compound, space group, case, theory, remark, result, experiment
Sn4AsF4Cl, Cm, "+3% biaxial strain in the (010) plane, other dimensions held", vdW-DF2, -, "energy relative to the unstrained cell 5.790 meV/atom; mean in-plane stress, positive in tension 1.135 GPa", -
alpha-germanium monoselenide, -, -, LDA, -, shear modulus (Hill average) 25.32 GPa; Young's modulus (Hill average) 63.88 GPa; Poisson's ratio (Hill average) 0.261, -
ordered Hf₀.₇₅Zr₀.₂₅N, "C2/m, #12", -, r2SCAN, -, shortest distance from N to its first shell of neighbours 2.231 Å; longest distance from N to its first shell of neighbours 2.318 Å, -
MgSiN2, P3m1, on the lattice of MgGeN2, PBE, without LO-TO splitting, highest zone-center phonon 960 cm-1, "unstrained MgSiN2 (wurtzite-derived orthorhombic, Pna21): highest zone-centre phonon = 1026 cm⁻¹ (powder, Raman)"
TaHfSi₈C₁₀, "Cm, #8", -, GFN1-xTB (tight binding), -, density of states within about 0.4 eV of the Fermi level 0.200 states/eV per atom; shear modulus (Hill average) 88.09 GPa; Young's modulus (Hill average) 227.4 GPa, -
Sb₂STe₂, "R3m, #160", -, PBE+D3(BJ), without LO-TO splitting, highest zone-center phonon 210 cm-1, -
CoBr₂ (cobalt dibromide), -, "ultrathin sheet, biaxial in-plane strain ε = +1.5%", PBEsol, -, mean distance to the nearest neighbour 2.542 Å; height between the outermost atoms 2.803 Å; shortest distance from Br to its first shell of neighbours 2.542 Å; longest distance from Br to its first shell of neighbours 2.542 Å, -
cubic perovskite strontium titanium oxide, -, +2% biaxial strain parallel to (001), r2SCAN, -, "energy relative to the unstrained cell 10.72 meV/atom; mean in-plane stress, positive in tension 7.184 GPa", -
AsNbO₄, "Pna2₁, #33", +2.4% strain applied along the [001] axis, PBE, -, hole mass (harmonic mean over directions) 4.393 m_e, -
TaGe, "Fm3̄m, #225", -, PBE, -, formation energy 0.13 eV/atom, -
Ga2Al2PSb3, Pm, "+2.25% biaxial strain in the (001) plane, other dimensions held", PBEsol, without LO-TO splitting, highest zone-center phonon 368 cm-1, -
ordered In₀.₄Al₀.₆P₀.₆As₀.₄, "R3m, #160", "(0001) biaxial strain, ε∥ = +2.4%, ε⊥ = 0", PBEsol, -, mean distance to the nearest neighbour 2.441 Å; shortest distance from As to its first shell of neighbours 2.514 Å; longest distance from As to its first shell of neighbours 2.656 Å, -